DFT results

According to DFT (r2SCAN), Y2GaAg in Fm-3m (remark: doubtful: two programs disagree under PBEsol) has an electron-phonon mass enhancement parameter λ of 0.350.
At the DFT (PBEsol) level, Cd3Hg2S4Te in Imm2 (-3% biaxial strain in the (100) plane) (remark: doubtful: it relaxed to a cell whose proportions differ from the given one's by over 8%) shows a volume of 25.9 Å³ per atom.
According to DFT (r2SCAN), TiZn2Si in P4/mmm (biaxially strained by -1% in the (001) plane) (remark: without LO-TO splitting) has a highest optical phonon frequency at Γ of 354 cm^-1.
According to DFT (r2SCAN), ordered CaMnRhAs1.5P0.5 in C2 has a mean bond length at the P site for 5-fold coordination of 2.371 Å and a mean bond length at the As site for 5-fold coordination of 2.463 Å.
At the DFT (LDA) level, rhombohedral potassium metaniobate shows a volume of 12.4 Å³ per atom. Experiment gives KNbO3 (P4mm) a volume of 12.98 Å³/atom (diffraction).
At the PET-MAD-S 1.6 (machine-learned potential) level, C49 hafnium digermanide (biaxially strained by +0.75% in the (001) plane) shows a volume of 17.9 Å³ per atom. In the lab, unstrained HfGe2 (Cmcm) shows a volume of 18.03 Å³/atom (diffraction).
At the DFT (PBEsol) level, FeCo2In2Ga2 in Fmmm (remark: doubtful) shows an electron spin polarization in an energy window around E_F of -14.47 % and a FeCo2In4–FeCo2Ga4 mixing energy (I4/mmm endmembers as reference) of 69.39 meV/atom.
According to hybrid DFT (HSE06), A15 vanadium-gallium (biaxially strained by +3% in the (001) plane) has a volume of 13.6 Å³ per atom.
At the HSEsol level, Rb2NaScCl6 in Fm-3m (on the lattice of Rb2NaAlCl6) shows a calculated smallest valence-to-conduction band gap at the same k-point of 5.520 eV and a median optical excitation energy of 11.59 eV.
According to DFT (r2SCAN), B2 VRu has a formation energy of -0.27 eV/atom.
At the WC level, MnFeAl2 in Fm-3m shows a volume of 12.1 Å³ per atom.
At the hybrid DFT (HSE06) level, WMoPt2Al4 in Pmmm shows a formation energy of -0.43 eV/atom.
At the DFT (r2SCAN) level, Zr4ZnInN2 in P-6m2 shows a volume of 16.9 Å³ per atom.
According to DFT (LDA), ordered Sr0.25Ca0.75S in P4/mmm (+1.5% strain applied along the [110] axis) (remark: without LO-TO splitting) has a highest optical phonon frequency at Γ of 295 cm^-1.
According to rVV10, SnPtS3Te in P3m1 has a single-crystal elastic constant C33 of 33.62 GPa, a single-crystal elastic constant C44 of 14.13 GPa and a Voigt-Reuss-Hill Poisson ratio ν_VRH of 0.303.
At the LDA+SOC level, MgCeSn in I4/mmm (biaxially strained by +3% in the (100) plane) shows an electronic DOS in a window of about ±0.2 eV centered on the Fermi energy of 3.458 states/eV per atom, a highest spin magnetic moment among all atomic sites of 0.714 Bohr magnetons and a maximum absolute m_orb over all atomic sites of 0.868 Bohr magnetons. When unstrained MgCeSn (Pnma) is measured, the ordered moment is 1.45 μB (for Ce, 2 K, neutron powder diffraction).